Simulation summary

Ga3AlPAs3 (P3m1, #156)
functional: DFT-r2SCAN
volume: 22.1 Å³ per atom

ZrIr2Pd (P4/mmm, #123), in the ZrIr2Ni lattice
functional: HSE12s
DOS near EF (about ±0.2 eV): 0.402 states/eV per atom
Fermi-surface average of vF: 6.730 10⁵ m/s

TaNb2MoP4 (P3m1), on the lattice of TaW2MoP4
functional: mBEEF
theoretical electronic band gap: 0.00 eV

LuDyO4 (Cm)
functional: SevenNet-0 (machine-learned potential)
remark: doubtful: it relaxed to a cell whose proportions differ from the given one's by over 8%
formation enthalpy: -2.99 eV per atom

RbGeH2 (C2)
functional: MACE-MPA-0 (machine-learned potential)
Voigt–Reuss–Hill shear modulus: 3.84 GPa
Hill Young's modulus EH: 10.34 GPa
ν_VRH: 0.346
polycrystalline longitudinal sound velocity: 2.431 km s⁻¹
transverse wave speed cT in a polycrystalline solid: 1.179 km s⁻¹
elastic Debye temperature θD: 136.7 K

VPdSi2 (P4/mmm, #123)
functional: DFT-r2SCAN
volume: 13.2 Å³ per atom

L1₂-ordered Pt3Ag, uniaxial strain ε = +0.8% along [001]
functional: v2-sregTM
Fermi-surface average of vF: 4.257 10⁵ m/s

CdHg3O4 (Pm)
functional: optB86b-vdW
volume: 15.6 Å³ per atom

BaZn2Ge2 (I4/mmm, #139)
functional: LDA (VWN)
theoretical electronic band gap: 0.00 eV

Ba4PI2Br3 (Cm, #8)
functional: PET-OMat-S (machine-learned potential)
formation enthalpy: -1.92 eV per atom

alpha-Sn (Fd-3m)
functional: TPSS
volume: 36.0 Å³ per atom
expt.: volume 34.19 Å³/atom (diffraction)

SbH (Aem2)
functional: r2SCAN+D3(BJ)
volume: 20.5 Å³ per atom